DSH run on Pb₂SSe (I4₁/amd, tetragonal), at 1 GPa finished: calculated smallest direct gap = 0.488 eV; vs lab value: PbS0.5Se0.5 (alloy, Fm-3m) at ambient pressure: band gap = 0.33 eV (300 K)
LDA run on ScAlN₂ (P3m1, trigonal), at 7.5 GPa finished: calculated smallest direct gap = 3.141 eV
HSE06 run on Cd₂Ga₂O₅ (R3m, rhombohedral) finished: calculated smallest direct gap = 1.471 eV
LDA run on Mg2CdO3 (P-3m1), at 6 GPa finished: calculated smallest direct gap = 2.534 eV
rev-vdW-DF2 run on HfZrTiS6 (Cm), -1.2% uniaxial strain along [010] finished: calculated smallest direct gap = 0.493 eV
SCAN0 run on RbLiZrF₆ (P312, trigonal), with the lattice vectors of CsLiZrF₆ finished: calculated smallest direct gap = 10.53 eV
r²SCAN run on LaRhF₆ (R-3, rhombohedral) finished: calculated smallest direct gap = 2.660 eV
HSE06 run on KVOBr₃Cl (P1, triclinic), (001) in-plane biaxial strain of +1.5% finished: calculated smallest direct gap = 2.053 eV
HSE06 run on Cs2SrCaH6 (Fm-3m) finished: calculated smallest direct gap = 4.093 eV
HSE06 run on Ta2WO8 (Cm), +2.25% biaxial strain in the (001) plane finished: calculated smallest direct gap = 3.245 eV, energy relative to the unstrained cell = 23.01 meV/atom, mean in-plane stress, positive in tension = 11.74 GPa
HISS run on Gd2S3-type scandium(III) oxide (Pnma, orthorhombic) finished: calculated smallest direct gap = 4.787 eV; vs lab value: Sc2O3 (cubic, Ia-3): band gap = 6.0 eV
WC run on AlB₂N₂P (I-4m2, tetragonal) finished: calculated smallest direct gap = 1.264 eV